Computed values

According to PBEsol, As(Se) (site 1 of 3) in MgHg4Se5 (F222, no. 22) (1 out of 15) has a calculated gap between filled and empty levels of 0.000 eV. At the HSE06 level, the (11-20) surface of HgZn4Se2Te3 (R3m) (6.3 Å film) shows an electron affinity of 3.52 eV. According to MACE-MPA-0 (machine-learned potential), neutral O(i) in Ti4CSb2P (P-3m1, no. 164) (relative to the pure elements, supercell of 32 atoms) has a formation energy of -1.09 eV. According to r2SCAN, Ni(Ir) (4-fold site) in La2AgIr3Ge4 (C222, no. 21) (1 out of 9) has a lattice constant a of 6.173 Å, a lattice constant b of 6.177 Å, a lattice constant c of 10.09 Å, a mean distance from the doped site to its 4 nearest neighbours of 2.549 Å and a change in volume per atom of -0.361 %. According to rMGGAC, L10 CoNi(110) surface (8.6-Å-thick slab) has a work function of 4.59 eV. At the PBEsol level, Na2HgF4(010) surface (C2/m, no. 12) (5.1-Å-thick slab) shows a surface energy of 0.44 J/m². According to PET-OMat-S (machine-learned potential), Si(Ti) in Ti2Rh (I4/mmm, no. 139) (1 out of 18) has a substitution energy of -0.46 eV. At the PBEsol level, the (100) surface of SrZnOTe (Cmc21) (10.6 Å film) shows an electron affinity of 2.76 eV. At the PBEsol level, LaZnGe2 (Cmcm, no. 63) shows a formation energy of -0.59 eV per atom. At the PBEsol level, the (11-20) surface of Bi2SbTe (R-3m) (9.2 Å film) shows a work function of 4.22 eV. According to SOGGA11, Si(B) in beta-YbBO3 (1 out of 8) has a substitution energy of 2.47 eV. Experiment gives Zr2Ni2Sn (P42/mnm) a = 7.032, c = 6.801 Å (single crystal, single-crystal X-ray diffraction). According to r2SCAN, Zr2Ni2Sn (P42/mnm) has a lattice constant a of 7.065 Å, a lattice constant c of 6.825 Å, a density of 8.161 g/cm³, a mean distance to the nearest neighbour of 2.623 Å and a shortest distance between two atoms of 2.515 Å. According to r²SCAN+rVV10, Sn substituting for Se in 1T-TiSe2 (P-3m1) (1 in 18) has a density of states within about 0.4 eV of the Fermi level of 0.493 states/eV per atom. According to WC, WNi2(10-10) surface (P6/mmm, no. 191) (3.5-Å-thick slab) has a magnetic moment of 0.51 μB per atom. According to PET-MAD-S 1.6 (machine-learned potential), YZr5Zn6 (Immm, no. 71) has a shear modulus (Hill average) of 17.08 GPa, a Young's modulus (Hill average) of 48.30 GPa, a Poisson's ratio (Hill average) of 0.414, a longitudinal speed of sound in a polycrystal of 4.132 km/s, a transverse speed of sound in a polycrystal of 1.581 km/s and an elastic Debye temperature of 200.1 K. According to r2SCAN, B(Si) in BaAg2SiSTe3 (Cm, no. 8) (1 out of 4) has a calculated widest gap near the Fermi level of 0.778 eV and a calculated gap between filled and empty levels of 0.000 eV.